With OFR2, we obtain for AgAuCuVTe4 (P222) a directionally averaged hole effective mass (harmonic mean) of 0.408 mₑ and an energy of mixing ΔE$_{mix}$ (reference states: Ag$_{2}$CuVTe$_{4}$ and Au$_{2}$CuVTe$_{4}$, both in space group P-42m) of -0.155 meV/atom.

With hybrid DFT (HSE06), we obtain for MgPb$_{3}$Sn$_{2}$Se$_{6}$ (C2/m) (pressure: 4 GPa) an average volume per atom of 25.5 Å3/atom.

Calculations on InAl2P3 (Imm2) (at 2 GPa) with DFT (r2SCAN) yield a maximum distance from Al to its first-shell neighbors of 2.366 Å and a relative volume change of -2.263 %.

With r2SCAN+rVV10, we obtain for ZrMn$_{2}$O$_{6}$ (P-31m) (pressure: 5 GPa) (remark: not the ground state) a maximum local spin moment of 2.584 Bohr magnetons.

Calculations on ScNbRu$_{4}$ (F-43m) with hybrid DFT (HSE06) yield an average volume per atom of 15.5 Å3/atom.

Calculations on Rb$_{2}$Cd$_{2}$F$_{4}$BrCl (I4mm) (pressure: 0.5 GPa) with DFT (PBEsol) (remark: without LO-TO splitting) yield a highest Γ-point phonon frequency of 419 cm⁻¹.

Experimentally, SrCaSn (Pnma) has a volume of 35.12 Å³/atom (diffraction). With CAM-B3LYP+SOC, we obtain for SrCaSn (Pnma) an average volume per atom of 34.9 Å3/atom.

With PET-OMAD-S (machine-learned potential), we obtain for Hf2InN (R3m) an average volume per atom of 16.5 Å3/atom.

Calculations on MgTe (F-43m) (+6.75% shear strain between [001] and [110]) with DFT (r2SCAN) yield an E$_{strain}$ of 9.254 meV/atom and a shear component of the stress tensor of 1.304 GPa.

With PBEsol on HSE06 bands + spin-orbit coupling, we obtain for BaSrAs2 (P-6m2) an isotropically averaged electron mobility μ$_{e}$ at room temperature of 165.0 cm²/Vs, an electron mobility perpendicular to the c axis at room temperature of 82.67 cm²/Vs, a c-axis electron mobility μ$_{n}$ (300 K) of 329.8 cm²/Vs, a p-type carrier mobility at room temperature (orientational average) of 34.54 cm²/Vs, a basal-plane hole mobility at room temperature of 30.37 cm²/Vs and a μ$_{h}$,c (300 K) of 42.90 cm²/Vs.

With DFT-LDA, we obtain for Li$_{4}$SrAs$_{2}$ (R-3m) a formation energy from the elements of -0.91 eV/atom.

With MS-B86bl, we obtain for BeMg3Se4 (I-42m) a directionally averaged hole effective mass (harmonic mean) of 0.536 mₑ.